According to BEEF-vdW, monoclinic InS2Sb [P2/m, #10] has a calculated E_g of 0.00 eV. According to DFT-PBEsol, monoclinic Cs2H2Te [C2/c, #15] (+1% biaxial strain in the (010) plane) has an energy relative to the unstrained structure of 0.248 meV per atom and a half-trace of the in-plane stress tensor (compression negative) of 0.145 GPa. At the DFT-PBEsol level, tetragonal Ge4PdSc5 [P4/mmm, #123] shows a density ρ of 5.728 g/cm³, an average distance from each atom to its closest neighbor of 2.872 Å, a unit-cell edge length a of 3.102 Å, a lattice constant c of 18.73 Å and a Ge-site bond distance averaged over the first neighbor shell of 3.014 Å. According to DFT-PBEsol, orthorhombic Al4LaOs [Pmma, #51] has a volume of 19.1 Å³ per atom. At the M06-SX level, trigonal Pb3Se5Sn3Te [P3m1, #156] shows a calculated smallest valence-to-conduction band gap at the same k-point of 0.232 eV. According to r²SCAN+D3(BJ), rhombohedral Sc6SnTe10 [R-3m, #166] has a hole effective mass m_h* harmonically averaged over directions of 0.652 mₑ. According to OFR2, orthorhombic RuTa [Cmcm, #63] (on the lattice of TaCu) has a DOS near E_F (about ±0.2 eV) of 1.034 states/eV per atom. At the evGW0@PBEsol level, tetragonal AsBaCdF [P4/nmm, #129] (+0.75% uniaxial strain along [001]) shows a calculated E_g of 1.67 eV. According to PBEsol+DMFT, XA-type CoFe2Si has a largest paramagnetic-state d-shell local moment at long times of 2.410 Bohr magnetons and a maximum instantaneous local moment of a d shell of 2.654 Bohr magnetons. According to B3PW91, trigonal GeSb4Se7 [P-3m1, #164] (remark: doubtful) has a calculated smallest valence-to-conduction band gap at the same k-point of 0.731 eV. According to DFT-r2SCAN, rhombohedral Mg3Se2SnTe2 [R3m, #160] (+1.2% biaxial strain in the (11-20) plane) has a calculated smallest valence-to-conduction band gap at the same k-point of 1.667 eV. At the DFT-r2SCAN level, Ti5Se4 [I4/m] (at 2.5 GPa) shows a volume of 17.7 Å³ per atom. At the PBE0 level, LaYTa2O8 [I-4] shows a calculated E_g of 6.90 eV. According to HSE12s, tetragonal CuPPt5 [P4/mmm, #123] has a DOS near E_F (about ±0.2 eV) of 0.508 states/eV per atom. At the CHGNet 0.3.0 (machine-learned potential) level, rhombohedral AlIn2MnO6 [R3, #146] (remark: without LO-TO splitting) shows a highest Γ-point phonon frequency of 615 cm^-1. According to PET-OMat-S (machine-learned potential), Ag2AuSn4 [C2/m] has a VRH shear modulus G of 11.04 GPa, an isotropic Young's modulus in the Voigt–Reuss–Hill (VRH) scheme of 31.08 GPa, a Voigt-Reuss-Hill Poisson ratio ν_VRH of 0.408, a polycrystalline P-wave velocity of 2.908 km s⁻¹, a v_t (polycrystal) of 1.145 km s⁻¹ and a Debye temperature derived from elastic moduli of 132.1 K. At the DFT-HSE06 level, α-cristobalite silica shows a lowest zone-center optical phonon frequency (negative if imaginary) of 33.21 cm^-1. According to DFT-r2SCAN, tetragonal Co3Cr2Cu [P4/mmm, #123] (remark: doubtful) has a volume of 10.9 Å³ per atom. According to HLE17, monoclinic C8H6S2 [P21/c, #14] has an electron band mass of 3.75 mₑ. At the DFT-r2SCAN level, monoclinic Mg2O4SnZn [P2/m, #10] (at 4 GPa) (remark: doubtful) shows a hole effective mass m_h* harmonically averaged over directions of 1.023 mₑ. At the DFT-HSE06 level, cubic germanium telluride shows a median energy of optical excitations of 1.597 eV. At the DFT-r2SCAN level, tetragonal Sn3Ti4V [I4/mmm, #139] shows a stiffness matrix element C13 of 75.33 GPa, a stiffness matrix element C33 of 159.6 GPa, a stiffness matrix element C44 of 70.70 GPa, a largest on-site spin moment of 1.490 Bohr magnetons and a Voigt-Reuss-Hill Poisson ratio ν_VRH of 0.316. At the DFT-HSE06 level, hexagonal strontium oxide [P63/mmc, #194] (+2% biaxial strain in the (11-20) plane, other dimensions held) shows a calculated E_g of 4.31 eV. In experiments on unstrained SrO (Fm-3m), the band gap is 5.77 eV. According to PET-MAD-S 1.6 (machine-learned potential), hexagonal AlC2CdZr4 [P-6m2, #187] (remark: without LO-TO splitting) has a highest Γ-point phonon frequency of 558 cm^-1. At the DFT-r2SCAN level, tetragonal CaGa2MgNi [P4/mmm, #123] (at 3 GPa) shows a unit-cell edge length a of 4.528 Å, a lattice constant c of 4.628 Å, a density ρ of 4.595 g/cm³, an average distance from each atom to its closest neighbor of 2.461 Å, a d_min(Ca–first shell) of 3.202 Å and a longest Ca–neighbour distance in the first coordination sphere of 3.237 Å. According to r²SCAN+D3(BJ), triclinic C4N5S3 [P-1, #2] (at 1.5 GPa) has a volume of 12.6 Å³ per atom. Measurements on C4N5S3 (P-1) at ambient pressure find a volume of 14.26 Å³/atom (293 K, diffraction). According to SOGGA11, tetragonal Ga2InLu2N5 [I4mm, #107] has a strong-absorption edge at α = 10 × 10⁴ cm⁻¹ of 2.863 eV, a reflectance (589 nm) of 27.09 %, a RI at 589 nm of 3.144, an optical extinction coefficient at a wavelength of 589 nm of 0.277, a RI at 193 nm of 2.241 and an optical extinction coefficient at a wavelength of 193 nm of 1.669. At the rVV10 level, orthorhombic FeNiPt2 [Pmmm, #47] shows a volume of 14.0 Å³ per atom. According to rev-vdW-DF2, hexagonal MoS4Ti [P-6m2, #187] (+1% biaxial strain in the (0001) plane) has a calculated E_g of 0.00 eV. At the AFQMC level, rhombohedral carbon dioxide [R-3m, #166] shows a cohesive energy of the solid of 5.683 eV atom⁻¹. According to PBE0-1/3, monoclinic BaLaNiO6Sb [Cm, #8] (at 8 GPa) has a calculated E_g of 6.06 eV. At the DFT-r2SCAN level, ε-Au3In (+1.5% biaxial strain in the (001) plane) shows a volume of 18.6 Å³ per atom. When unstrained Au3In (Pmmn) is measured, the volume is 17.98 Å³/atom (diffraction).